[r2SCAN] ordered In0.75Ga0.25 in Cmmm, #65, (100)-plane biaxial strain: -4.5%: average volume per atom = 24.3 A^3/atom
[MACE-MPA-0 (machine-learned potential)] Ga2AlP2As in P3m1, #156, +2% uniaxial deformation along [1-100]: average volume per atom = 21.9 A^3/atom
[PBE+U] rubidium manganese hafnium fluoride (Rb2Mn3HfF12) in R-3m, #166: average volume per atom = 18.9 A^3/atom
[PBEsol] LaScSi in I4/mmm: D(E) averaged from about 0.2 eV below to about 0.2 eV above E_F = 1.239 states/eV per atom
[PET-OMAD-S+D3(BJ) (machine-learned potential)] ordered In0.5Ga0.5P0.5Sb0.5 in Pmm2, #25, (001)-plane biaxial strain: -0.8% (remark: without LO-TO splitting): highest-frequency Γ mode without LO–TO splitting = 315 1/cm
[TPSS] PdNi3Ge2Si2 in Pm, #6, -3% uniaxial deformation along [100]: D(E) averaged from about 0.2 eV below to about 0.2 eV above E_F = 0.313 states/eV per atom
[PBE] HfZrO4 in Pban, +1% biaxial strain in the (100) plane: calculated minimum direct band gap = 4.358 eV
[PBE] MgGeO3 (magnesium metagermanate) in C2/m, #12: average volume per atom = 11.3 A^3/atom; vs expt.: MgGeO3 (C2/c): volume = 10.88 Å³/atom (293 K, diffraction)
[PET-OMat-S (machine-learned potential)] Zn5S4Te in I-4m2: bulk modulus B = 62 GPa
[PBE] strontium lead oxide (SrPbO2) in P4/mmm, #123: average volume per atom = 17.8 A^3/atom
[HSE06@PBE] HfSiO4 (hafnium silicate) in F-43m, #216, -2.4% uniaxial deformation along [111]: calculated minimum direct band gap = 6.385 eV
[PBEsol] gallium aluminum phosphide (Ga2AlP3) in I-4m2, #119, (001)-plane biaxial strain: -0.75%: cell parameter a = 3.825 Å, c lattice constant = 16.45 Å, mass density = 3.579 g/cm^3, mean nearest-neighbour (NN) spacing = 2.352 Å, shortest bond length from Ga to its first coordination sphere = 2.350 Å, longest Ga bond length in the first coordination shell = 2.352 Å
[r2SCAN] infinite-layer CaFeO2 in P4/mmm, #123: net magnetic moment μ = 0.90 μB per atom
[RPBE] Ga2AsBi in P-4m2, #115: average volume per atom = 29.4 A^3/atom
[PBE] ordered In0.5Ga1.5O3 in Cm, #8, +0.75% uniaxial deformation along [010]: cell parameter a = 12.76 Å, lattice parameter b = 3.201 Å, c lattice constant = 6.008 Å, mass density = 5.833 g/cm^3, mean nearest-neighbour (NN) spacing = 1.911 Å, shortest bond length from O to its first coordination sphere = 1.844 Å
[GFN1-xTB (tight binding)] ordered W0.5Mo0.5S2 in Pm, #6 (remark: doubtful): electron band mass = 0.79 m0
[PBE+D3] LiAu (lithium auride) in R-3m, #166: calculated electronic band gap = 0.00 eV
[PBE] ordered Ba0.5Sr0.5MoO3 in Fm-3m, #225 (remark: doubtful: it includes the strain energy of another functional's geometry): formation energy = -2.51 eV/atom
[r2SCAN] cerium zirconium oxide (Ce3ZrO8) in C2/c, #15: calculated electronic band gap = 2.24 eV
[PET-OMAD-S (machine-learned potential)] Al3SbPAs in P3m1: average volume per atom = 23.9 A^3/atom
[LDA] potassium copper chromium sulfide (K4CuCrS4) in I222, #23, (001)-plane biaxial strain: +1%: net magnetic moment μ = 0.30 μB per atom
[r2SCAN] barium titanium tin oxide (Ba2TiSnO6) in Fm-3m, #225: calculated minimum direct band gap = 3.406 eV
[rev-vdW-DF2] Al3B5N8 in Pmm2, #25, under 4.5 GPa: longest N bond length in the first coordination shell = 1.709 Å, ΔV/V = -8.837 %
[PBEsol] HfZrTi2Nb2N6 in P3m1, +2.4% biaxial strain in the (0001) plane: calculated electronic band gap = 0.00 eV
[PBE+D3(BJ)] ordered InTe0.25Se0.25S0.5 in P3m1, #156: average volume per atom = 29.0 A^3/atom
[PBEsol] ordered Zr0.5Ti0.5N in P2/m, #10, +2.4% uniaxial deformation along [001]: longest Ti bond length in the first coordination shell = 2.185 Å, mean strain normal to the load axis = -0.646 %
[EAM (force field)] TiMo3Fe8 intermetallic in P3m1, #156: average volume per atom = 13.2 A^3/atom
[SevenNet-0 (machine-learned potential)] Y4HfZrO10 in Amm2, +1.5% biaxial strain in the (100) plane: strain energy = 5.840 meV/atom, mean in-plane stress σ_∥ (positive = tensile) = 3.855 GPa
[PBE] CoZnO2 in P1: average volume per atom = 12.1 A^3/atom
[PET-OMat-S (machine-learned potential)] Hg2AsF in P-6m2, #187, (0001)-plane biaxial strain: -1.5%: strain energy = 3.814 meV/atom, mean in-plane stress σ_∥ (positive = tensile) = -1.775 GPa
[WC] Hg3S2Te in P3m1: formation energy = -0.13 eV/atom
[LDA] iridium molybdenum oxide (IrMoO5) in Amm2, #38, (001)-plane biaxial strain: -1.2%: calculated electronic band gap = 0.00 eV